DFT results

Ti6Cu4In3Pb3 [Amm2] was studied in PET-OMat-S (machine-learned potential), where its formation energy from the elements equals -0.02 eV/atom.
Within DFT (LDA), a neutral Ge vacancy (next to 2 Ge and 2 Sn) in Sn2Ge3 [I41] (30-atom cell, Sn-rich) (remark: doubtful: it includes the strain energy of another functional's geometry) is found to have an E_f of 2.16 eV.
Within r2SCAN+D3(BJ), neutral antisite Au on the Si sublattice in V6AuSi [Pm-3] (32-atom cell, from the pure elements) (remark: doubtful: it includes the strain energy of another functional's geometry) is found to have an E_f of 1.16 eV.
A neutral Ge vacancy (site 1 of 5) in SnGe11 [C222] (24-atom cell, Sn-rich) was studied in DFT (PBEsol), where its E_f equals 2.29 eV.
VMoF6 [P4/mmm] was studied in PET-OMat-S (machine-learned potential), where its volume equals 16.8 A^3/atom.
Experiment gives undoped In2Ge2O7 (C2/m) a band gap of 4.43 eV. Cu substituting for Ge in In2Ge2O7 [Fd-3m] (1 in 8) was studied in SCAN0 (remark: doubtful), where its computed maximum bandgap in the neighbourhood of the Fermi energy equals 1.953 eV.
Within DFT (r2SCAN), In4Ga3Sb7 [Imm2] is found to have a lattice parameter a of 4.507 Å, a lattice constant b of 4.507 Å and a lattice parameter c of 44.70 Å.
As measured, GdGa2 (P6/mmm) has a volume of 21.30 Å³/atom (diffraction). Within DFT (r2SCAN), GdGa2 [P6/mmm] is found to have a volume of 21.3 A^3/atom.
A (010)-oriented surface of PtNi2 [C2/m] (7.3 Å film) was studied in EV93, where its work function φ equals 4.50 eV.
A (110)-oriented surface of Fr2KYBr6 [Fm-3m] (12.4 Å film) was studied in DFT (PBEsol), where its EA equals 2.38 eV.
A (010)-oriented surface of Hf2CuGe2 [C2/m] (3.8 Å film) was studied in DFT (r2SCAN), where its computed bandgap equals 0.00 eV.
Neutral antisite Y on the Ga sublattice in Y4Ga2O [I4/mmm] (35-atom cell, from the pure elements) was studied in MACE-MPA-0 (machine-learned potential), where its E_f equals 3.04 eV.
Within DFT (r2SCAN), a (100)-oriented surface of TiMnSb [P4/nmm] (4.1 Å film) (remark: doubtful: it includes the strain energy of another functional's geometry) is found to have a surface energy per unit area of 1.61 J/m².
Within AM05, a neutral Ti vacancy in Ti6Al2O [Fm-3m] (36-atom cell, from the pure elements) (remark: doubtful: it includes the strain energy of another functional's geometry) is found to have an E_f of 2.69 eV.
Fe3As [Pm-3m] was studied in MS-B86bl, where its net spin moment equals 1.92 Bohr magnetons per atom.
A neutral Ga vacancy (site 2 of 2) in In2Ga3N5 [Imm2] (30-atom cell) was studied in DFT (LDA) (remark: doubtful: the moment doesn't fit the electron count, so bands are partly filled on this k-mesh), where its net magnetic moment of the simulation cell (spin only) equals 2.83 μ_B and its largest single-site spin moment (m_max) equals 0.471 μ_B.
CrTe2I [C2/m] was studied in r2SCAN+D3(BJ), where its lattice parameter a equals 13.60 Å, its lattice constant b equals 3.948 Å and its lattice parameter c equals 9.476 Å.
Within hybrid DFT (HSE06), a (110)-oriented surface of Ba2MgBi2 [Cmc21] (9.6 Å film) is found to have a computed bandgap of 0.96 eV.
Within hybrid DFT (HSE06), Sb substituting for S in LiAgAl2S4 [I-4] (1 in 16) is found to have a computed maximum bandgap in the neighbourhood of the Fermi energy of 1.400 eV, a computed ε(lowest unoccupied) − ε(highest occupied) of 0.957 eV, a net magnetic moment of the simulation cell (spin only) of 1 μ_B and a largest single-site spin moment (m_max) of 0.299 μ_B.
Within MACE-MPA-0 (machine-learned potential), Pt2Co4NiIr3Al10 [Cm] is found to have a GH of 69.49 GPa, a VRH Young's modulus of 186.8 GPa, a maximum phonon frequency at Γ (simulation cell) of 372.8 cm-1, an isotropic Poisson ratio (VRH) of 0.344, a longitudinal wave velocity of the polycrystalline aggregate of 5.468 km s⁻¹ and a polycrystalline transverse sound velocity of 2.663 km s⁻¹.
Experimentally, undoped MgGeP2 (sphalerite, F-43m) has a band gap of 2.0 eV. Y substituting for Mg in MgGeP2 [I-42d] (1 in 8) was studied in DFT (PBEsol), where its computed maximum bandgap in the neighbourhood of the Fermi energy equals 1.158 eV and its computed ε(lowest unoccupied) − ε(highest occupied) equals 0.000 eV.
Mg6Cd9BiSe14 [Cm] was studied in DFT (r2SCAN), where its lattice parameter a equals 14.39 Å, its lattice constant b equals 12.75 Å and its lattice parameter c equals 10.64 Å.
Within DD-RSH-CAM, a neutral native Se interstitial in Sr2YAgSe4 [P2/m] (32-atom cell) is found to have a computed maximum bandgap in the neighbourhood of the Fermi energy of 2.157 eV and a computed ε(lowest unoccupied) − ε(highest occupied) of 2.157 eV.
Neutral antisite Hg on the Cd sublattice in CdHg3S2Te2 [R3m] (32-atom cell) was studied in hybrid DFT (HSE06), where its computed ε(lowest unoccupied) − ε(highest occupied) equals 0.000 eV.
The (311) surface of L12 NbRu3 [Pm-3m] (7.0 Å film) was studied in DFT (PBEsol), where its work function φ equals 4.38 eV.
Experiment gives bulk NiSi (Pnma) a band gap of 0 eV (a metal, no gap). A (001)-oriented surface of ε-FeSi-type NiSi (11.2 Å film) was studied in DFT (PBEsol), where its computed bandgap equals 0.00 eV.
Cl replacing Se (next to 2 Ir and 1 Ni) in IrNiSe4 [C2/m] (1 in 24) was studied in PET-OMat-S (machine-learned potential) (remark: doubtful: it includes the strain energy of another functional's geometry), where its substitution energy equals -0.46 eV.
Within DFT (LDA), a neutral Ni vacancy (4-fold site) in PtNi5Se8 [I-4m2] (28-atom cell, from the pure elements) (remark: doubtful: it includes the strain energy of another functional's geometry) is found to have an E_f of 0.36 eV.
A (100)-oriented surface of Sr2AlBiO6 [I4/m] (11.1 Å film) was studied in r2SCAN+rVV10, where its computed bandgap equals 0.35 eV.
Within DFT (r2SCAN), a neutral native As interstitial in ZrIrAs [Imm2] (24-atom cell) is found to have a DOS within ~0.4 eV of EF of 0.374 states/eV per atom.
Within DFT (r2SCAN), a (10-10)-oriented surface of Ca3Mg3In2 [P-62m] (20.8 Å film) is found to have a DOS within ~0.2 eV of EF of 0.668 states/eV per atom.
Ni substituting for Pt in Ir2Pt [I4/mmm] (1 in 9) was studied in r2SCAN+rVV10 (remark: doubtful), where its net magnetic moment of the simulation cell (spin only) equals 2.526 μ_B.